Computed values

tetragonal SmRuSi (P4/nmm) / TPSS (remark: doubtful: it includes the strain energy of another functional's geometry) / heat of formation -0.7 eV/atom
trigonal Al6PAs2Sb3 (P3m1), (0001) plane strained biaxially by +2.25%, remaining dimensions unchanged / DFT (LDA) / computed band gap 0.4 eV
diamond-cubic Ge (Fd-3m) / DFT (LDA) / Hill-averaged Poisson ratio 0.198 / Vickers hardness predicted by an empirical model 8.315 GPa / longitudinal wave velocity of the polycrystalline aggregate 5.147 km s⁻¹ / transverse elastic wave velocity in the polycrystal 3.158 km s⁻¹ / θD from elastic constants 371.2 K [measured: Poisson's ratio 0.27 (diamond, 300 K), Knoop hardness 750 kgf/mm², longitudinal speed of sound 5400 m/s, transverse speed of sound 3.2 km/s (cubic), Debye temperature 366 K]
tetragonal RbCuTiN2 (P-4m2) / DFT-PBE / average electron effective mass 0.42 m₀
orthorhombic Ge3SSe2 (Immm) / DFT (LDA) / Voigt–Reuss–Hill shear modulus 54.95 GPa / Hill-averaged Young's modulus 131.3 GPa / Hill-averaged Poisson ratio 0.195 / longitudinal wave velocity of the polycrystalline aggregate 5.090 km s⁻¹ / transverse elastic wave velocity in the polycrystal 3.135 km s⁻¹ / θD from elastic constants 378.2 K
hexagonal ordered Ge1.5Si0.5C (P63/mmc) / DFT-PBEsol / N(E) within ~0.4 eV of EF 0.270 states/eV per atom
trigonal Sc2Ge2Te5 (P-3m1), -1.6% isotropic strain within the (10-10) plane / DFT (LDA) / strain-induced change in total energy 3.940 meV per atom / average in-plane stress (tensile positive) -1.509 GPa
half-Heusler ScNiSb / DFT (LDA) / Hill-averaged Poisson ratio 0.244 / longitudinal wave velocity of the polycrystalline aggregate 5.686 km s⁻¹ / transverse elastic wave velocity in the polycrystal 3.309 km s⁻¹ / θD from elastic constants 418.4 K
tetragonal IrCo2Ni (P4/mmm), under an applied pressure of 4 GPa / DFT-PBE / change in cell volume -1.738 %
rock salt TiC (Fm-3m) / DFT-PBE / Hill-averaged Poisson ratio 0.210 / longitudinal wave velocity of the polycrystalline aggregate 10.01 km s⁻¹ / transverse elastic wave velocity in the polycrystal 6.063 km s⁻¹ / θD from elastic constants 921.0 K / Fermi velocity averaged over the Fermi surface 5.677 10⁵ m/s [measured: Poisson's ratio 0.19 (face centered cubic), longitudinal speed of sound 10.09 km/s (ceramic, 96% dense, pulse-echo ultrasonic), transverse speed of sound 6.1 km/s (ceramic, 96% dense, pulse-echo ultrasonic), Debye temperature 923 K]
CoPt (Pm-3m) / DFT-PBE / volume 14 Å³ per atom [measured: CoPt (P4/mmm): volume 13.34 Å³/atom (diffraction)]
tetragonal ordered Hf0.5Ti0.5O2 (I-4m2) / DFT-PBE / harmonic mean of the directional hole effective masses 2.671 m₀